Computed values

## Fe3CrO6 (space group Pna2_1, No. 33)
r2SCAN+U results
remark: the magnetic order is undecided
max. atomic moment: 3.87 μB
Js: 0.00 T
energy of the lowest non-ferromagnetic order relative to the ferromagnetic state: -188 meV per magnetic atom

## Na3NiO3 (space group P-1, No. 2)
r2SCAN meta-GGA results
ρ: 3.10 g/cm³
cohesive energy: 3.72 eV per atom

## PbTiBr6 (space group R-3, No. 148)
r2SCAN+rVV10 results
V/N: 31.9 A^3/atom

## full-Heusler Rh2ZrSn
r2SCAN meta-GGA results
enthalpy of formation: -0.80 eV per atom

## Al2Se3 (space group P31)
HSEsol results
V/N: 24.3 A^3/atom
experimental value: Al2Se3 (Cc): volume = 24.63 Å³/atom (diffraction)

## InTaS2 (space group P-6m2, No. 187)
DFT (PBE) results
enthalpy of formation: -0.89 eV per atom

## ScCoGa5 (space group P4/mmm, No. 123)
r2SCAN meta-GGA results
magnetic moment per atom: 0.00 μB per atom

## Cs2LiThBr6 (space group R-3m, No. 166)
r2SCAN+rVV10 results
enthalpy of formation: -1.86 eV per atom

## CuMgO2 (space group P4/mmm, No. 123)
r2SCAN+rVV10 results
theoretical lowest direct bandgap: 1.22 eV

## CsCuPdF5 (space group Imma, No. 74)
r2SCAN meta-GGA results
ρ: 4.98 g/cm³
energy above the convex hull of competing phases: 12 meV atom⁻¹
cohesive energy: 3.65 eV per atom

## Gd6IrAu2 (space group P-62m)
r2SCAN meta-GGA results
magnetic moment per atom: 5.37 μB per atom

## LaAuBiSb (space group P4/nmm, No. 129)
r2SCAN meta-GGA results
V/N: 27.5 A^3/atom